Calculated properties

ordered InAs₀.₅Sb₀.₅ (P4mm, #99) (started as P4mm) was studied in PBE, where its V/N equals 26.9 Å³/atom. NaBiO2 (C2/c) (+1.5% uniaxial strain along [001]) was studied in RPBE+D3, where its calculated lowest direct band-gap energy E_dir equals 1.164 eV. Within PBE, GaAl₆As₆Sb (R3m, #160) is found to have a V/N of 24.5 Å³/atom. Within LDA, TiO₂ (P3₂21, #154) is found to have a calculated band gap Eg of 3.27 eV. Experiment gives TiO2 (phase not stated) a band gap of 3.2 eV (bulk). Within r2SCAN, α-Si3N4 (P31c) (-2.4% biaxial strain in the (0001) plane) is found to have a mean high-frequency relative permittivity of 4.010. In the lab, unstrained Si3N4 (amorphous) shows an electronic permittivity of 3.8. PtCo₃SnS₂ (R3̄m, #166) (+1.6% uniaxial strain along [0001]) was studied in PBEsol, where its V/N equals 14.6 Å³/atom. CaY₂CrO₆ (R3̄, #148) (at 8 GPa) was studied in LDA, where its density of states within about 0.2 eV of the Fermi energy equals 0.533 states/eV per atom, its spin polarisation of the electronic states near the Fermi level equals 100 % and its largest single-site spin moment (m_max) equals 1.829 μ_B. Within SevenNet-l3i5 (machine-learned potential), KTa₃O₈ (Pmmn, #59) (remark: without LO-TO splitting) is found to have a maximum zone-center phonon frequency (no LO-TO splitting) of 973 cm⁻¹. Within PBEsol, zinc-blende GeC (F-43m) (-1.5% biaxial strain in the (110) plane) is found to have a min. optical phonon freq. at Γ (imag. as negative) of 669.2 cm⁻¹, a mean high-frequency relative permittivity of 7.806 and a directionally averaged long-wavelength refractive index of 2.794. Within PET-OMat-S (machine-learned potential), w-BN (+2% biaxial strain in the (10-10) plane, other dimensions held) (remark: without LO-TO splitting) is found to have a maximum zone-center phonon frequency (no LO-TO splitting) of 1082 cm⁻¹. When unstrained BN (hexagonal, AA' stacking, P63/mmc) is measured, the highest zone-centre phonon is 1367 cm⁻¹ (infrared spectroscopy). Sr₄Bi₃ (I4̄3d, #220) (+1.2% uniaxial strain along [111]) was studied in PBE, where its calculated band gap Eg equals 0.00 eV. ordered Cd₀.₅Zn₀.₅S (R3m, #160) (-3% biaxial strain in the (0001) plane, other dimensions held) was studied in AM05, where its calculated lowest direct band-gap energy E_dir equals 1.438 eV.